Computed values

crystal	space group	system	functional	volume [Å³/atom]	observed
Sm$_2$Co$_{15}$Ga$_2$	R$\bar{3}$m, #166	-	PBE	13.2	-
half-Heusler NiZnSb	-	-	PET-MAD-S 1.6 (machine-learned potential)	17.0	-
hcp yttrium	-	-	PBE	32.9	volume 33.01 Å³/atom (diffraction)
NaLiTa$_2$O$_6$	R3, #146	-	PBEsol	11.2	-
InAlN$_2$	P3m1, #156	-1% uniaxial strain along [0001]	SevenNet-l3i5 (machine-learned potential)	13.2	-
W$_3$MoO$_{12}$	Cm, #8	-1.2% uniaxial strain along [100]	PET-OMat-S (machine-learned potential)	14.3	-
3R-MoSSe	R3m, #160	+1% biaxial strain in the (0001) plane	PBE+D3(BJ)	18.6	-
KIn$_2$CSb	P4mm, #99	-	TPSS	28.7	-
CsPbBrCl$_2$	P4/mmm, #123	-2% biaxial strain in the (100) plane	MACE-MPA-0 (machine-learned potential)	38.6	-
CoCu2	Fm-3m	-	SCAN	13.8	-
Co$_3$Pd$_3$Sn$_2$	R3m, #160	-	LDA	14.0	-
Cs$_3$TaO$_8$	I$\bar{4}$2m, #121	+1.5% biaxial strain in the (110) plane	r2SCAN	19.4	-